First-principles data

| Crystal | Symmetry | Case | Theory | Calculated smallest direct gap [eV] | experiment |
|---|---|---|---|---|---|
| RbTlS | P3m1, trigonal | (11-20) surface, 6.4 Å thin film | r2SCAN+D3(BJ)-ATM | 1.897 | - |
| SnI<sub>2</sub>O<sub>6</sub>F<sub>2</sub> | P2<sub>1</sub>, monoclinic | isolated sheet, 1-layer slab | HISS | 5.907 | bulk SnI2O6F2 (P21): band gap 4.08 eV |
| rhombohedral La1 Rb1 S2 | #166 | - | r2SCAN | 3.221 | - |
| ordered In<sub>0.2</sub>Ga<sub>0.8</sub>As | Cm, monoclinic | (010) surface, 6.1 Å thin film | r2SCAN+D3(BJ) | 0.987 | In0.2Ga0.8As (alloy, F-43m): band gap 1.13 eV (film, 300 K, direct; epitaxial single crystal on (100) GaAs, n = 1e17-1e18 cm-3, electroreflectance) |
| Ba<sub>3</sub>Mg<sub>2</sub>As<sub>4</sub> | C2/m, monoclinic | (010) surface, 9.1 Å thin film | r2SCAN | 0.593 | - |
| ordered SrS<sub>0.2</sub>Se<sub>0.8</sub> | I4/mmm, tetragonal | (100) surface, 8.7 Å thin film | HSE06 | 2.717 | - |
| WSTe | Imm2, orthorhombic | isolated sheet, 2-layer | rVV10 | 1.152 | - |
| CaCu<sub>2</sub>GeSe<sub>4</sub> | I-42m, tetragonal | - | HSE12s | 2.077 | - |